Simulation summary

[HSEsol] In2TiF6 in C2/m, (010) surface, 15.0 Å film: computed electronic band gap = 2.34 eV
[DFT-PBEsol] Cd3MnS2Se2 in C2/m, No. 12: volume = 20.2 Å³/atom
[DFT (LDA)] CoSn in P63/mmc, (10-10) surface, 10.0 Å film: density of states within about 0.2 eV of the Fermi energy = 1.163 states/eV per atom
[hybrid DFT (HSE06)] magnesium silver indium sulfide (Mg2AgInS4) in Cm, No. 8, neutral sulfur vacancy (next to 1 Ag, 2 In and 1 Mg), 32-atom simulation cell, with respect to the elemental phases (remark: doubtful: it includes the strain energy of another functional's geometry): ΔEf = 2.70 eV
[DFT (LDA)] RhPt4 intermetallic in I4/m, No. 87, (110)-oriented surface, film thickness 4.4 Å (remark: doubtful: it includes the strain energy of another functional's geometry): E_surf = 2.95 J m-2
[hybrid DFT (HSE06)] indium lead oxide (In7PbO12) in P1, No. 1, dopant pair: middle: computed largest gap near EF = 1.269 eV, computed HOMO-LUMO energy gap ΔEHL = 1.269 eV
[DFT (r2SCAN)] titanium tungsten chromium nitride (TiWCr2N2) in P4mm, No. 99, (110)-oriented surface, film thickness 6.2 Å: density of states within about 0.2 eV of the Fermi energy = 0.563 states/eV per atom
[hybrid DFT (HSE06)] chalcopyrite ZnSiAs2 in I-42d, In substituting for Si, 1 in 8 (remark: doubtful: it includes the strain energy of another functional's geometry): energy of substitution = 0.84 eV
[DFT (LDA)] tetra-auricupride (AuCu), platinum-for-gold substitution, 1/16 substitution: density of states within about 0.4 eV of the Fermi energy = 0.278 states/eV per atom
[DFT-PBEsol] Cu4SnPb7 in P-43m: ω_max(Γ) of the simulation cell = 126.4 1/cm, enthalpy of mixing ΔH_mix from the Fm-3m end members CuSn2 and CuPb2 = 3.042 meV per atom
[r²SCAN+SOC] HfZrCS in P-3m1, No. 164, tellurium-for-sulfur substitution, 1/8 substitution (remark: doubtful: it includes the strain energy of another functional's geometry): energy of substitution = 2.94 eV
[hybrid DFT (HSE06)] Mg2Ta2Ir3 intermetallic in R-3m, No. 166, ruthenium-for-iridium substitution (11-fold site), 1/12 substitution: energy of substitution = 0.83 eV
[MACE-MPA-0 (machine-learned potential)] BaCa3Pd intermetallic in I4mm, No. 107, neutral calcium antisite on the barium site, 25-atom simulation cell, with respect to the elemental phases: ΔEf = -0.05 eV
[DFT (r2SCAN)] Ag3AsS3 in R3c: formation enthalpy = -0.18 eV atom⁻¹ [observed: formation enthalpy = -0.1648 eV/atom (powder, 298 K, high-temperature reaction calorimetry)]
[DFT (LDA)] yttrium telluride (Y2Te3) in Fddd, No. 70 (remark: doubtful: it includes the strain energy of another functional's geometry): formation enthalpy = -1.46 eV atom⁻¹
[vdW-DF-cx] barium copper silicide (BaCu2Si) in R-3m, No. 166, neutral silicon antisite on the copper site, 32-atom host supercell: density of states within about 0.4 eV of the Fermi energy = 0.412 states/eV per atom
[MS-PBEl] AmSb in R-3m, Ga substituting for Sb, 1 in 14 (remark: doubtful: it includes the strain energy of another functional's geometry): energy of substitution = 1.73 eV
[DFT-PBEsol] NaScP2O7 in C2, No. 5: formation enthalpy = -2.71 eV atom⁻¹
[r²SCAN+D3(BJ)] niobium tungsten sulfide (NbWS4) in Cm, No. 8, vanadium-for-niobium substitution (site 1 of 2), 1/6 substitution (remark: doubtful: the cells may be in different spin or electronic states, so their differences needn't come from the stated change): energy of substitution = 0.23 eV
[hybrid DFT (HSE06)] strontium copper oxide (SrCu2O3) in Cmmm, No. 65, ruthenium-for-copper substitution, 1/12 substitution: density of states within about 0.4 eV of the Fermi energy = 0.037 states/eV per atom, spin polarization ratio near the Fermi energy = -32.01 %, M_tot per cell = 5 μ_B, maximum spin magnetic moment on a single atom = 1.898 μ_B
[MACE-MPA-0 (machine-learned potential)] TiTaFeCo intermetallic in F-43m, No. 216: incompressibility = 182 GPa
[DFT (r2SCAN)] yttrium germanide (YGe3) in Cmcm, No. 63, (100)-oriented surface, film thickness 8.0 Å: ⟨dNN⟩ = 2.574 Å, slab thickness between the outermost nuclei = 6.650 Å, minimum interatomic distance = 2.417 Å
[DFT-PBEsol] VPd2Au intermetallic in R3m, No. 160, (11-20)-oriented surface, film thickness 8.3 Å: density of states within about 0.2 eV of the Fermi energy = 0.913 states/eV per atom
[DFT-PBEsol] hafnium titanium nitride (HfTi4N4) in I4/m, No. 87, neutral interstitial titanium, 36-atom host supercell: density of states within about 0.4 eV of the Fermi energy = 0.484 states/eV per atom
[vdW-DF2] RhNi3 in I4/mmm, (100) surface, 7.1 Å film: net magnetic moment μ = 0.68 Bohr magnetons per atom
[MS-B86bl] barium palladium boride (BaPd4B) in Pnma, No. 62, gold-for-palladium substitution (11-fold site), 1/16 substitution (remark: doubtful: it includes the strain energy of another functional's geometry): energy of substitution = 0.02 eV
[DFT (r2SCAN)] MnCoAl12 intermetallic in Amm2, No. 38, neutral aluminum vacancy (next to 9 Al and 2 Mn), 28-atom simulation cell, with respect to the elemental phases: ΔEf = 1.63 eV
[PET-OMAD-S (machine-learned potential)] CsKZnSn intermetallic in Ama2, No. 40: incompressibility = 13 GPa
[DFT (r2SCAN)] Cu2Al2S3Te in C2: average distance between Cu and its 4 nearest neighbours = 2.386 Å
[DFT (LDA)] CoCuSnBi intermetallic in P3m1, No. 156, (11-20)-oriented surface, film thickness 6.1 Å (remark: doubtful: it includes the strain energy of another functional's geometry): E_surf = 1.41 J m-2
[DFT (LDA)] Rb2SbF5 (001) in Cmcm, No. 63, film thickness 16.9 Å (remark: doubtful: it includes the strain energy of another functional's geometry): E_surf = 0.34 J m-2
[hybrid DFT (HSE06)] CuGe2As3 in Imm2, (100) surface, 5.9 Å film (remark: doubtful: it includes the strain energy of another functional's geometry): E_surf = 0.64 J m-2